DFT (LDA) predicts that Ge5SSeTe3 (space group Cm) has a formation energy of -0.14 eV/atom.

PET-MAD-S 1.6 (machine-learned potential) predicts that HfZrNb2Si2 (space group I4mm) has a formation energy of -0.76 eV/atom.

DFT-PBEsol predicts that GaZnNiCo (space group I-4m2) has a formation energy of -0.28 eV/atom.

DFT-HSE06 gives AlInO3 (space group Pmn21) a formation energy of -2.13 eV/atom.

r²SCAN+rVV10 gives CdNbPd2 (space group P4/mmm) a formation energy of -0.39 eV/atom.

AM05 gives NbRuNiAl (space group P4mm) a formation energy of -0.40 eV/atom.

DFT (LDA) predicts that Mg2Sr2BaO5 (space group C2/m) has a formation energy of -3.00 eV/atom.

r²SCAN+D3(BJ) gives ordered GaI0.5Br1.5 (space group Cm) a formation energy of -0.97 eV/atom.

SCAN+rVV10 predicts that ordered GaP0.25As0.25Sb0.5 (space group P-4m2) has a formation energy of -0.20 eV/atom.

DFT-r2SCAN gives Co2TiAl (space group P4/mmm) a formation energy of -0.53 eV/atom. Experimentally, Co2TiAl (Fm-3m) has a formation enthalpy of -220 kJ/mol, or -0.57 eV/atom (powder, 298 K, high-temperature direct synthesis calorimetry).

TM predicts that MoZrTaP3 (space group R3) has a formation energy of -1.00 eV/atom.

r²SCAN+rVV10+SOC predicts that SnCdSr (space group P63mc) has a formation energy of -0.65 eV/atom.

DFT-PBEsol gives W2Nb2Si3Ge (space group Pm) a formation energy of -0.22 eV/atom.

rVV10 predicts that Tl2MgSe4 (space group R-3m) has a formation energy of -0.44 eV/atom.

WC gives TaIrSi (space group F-43m) a formation energy of -0.72 eV/atom.

DFT-r2SCAN gives InGa2Zn (space group Pmmm) a formation energy of 0.09 eV/atom.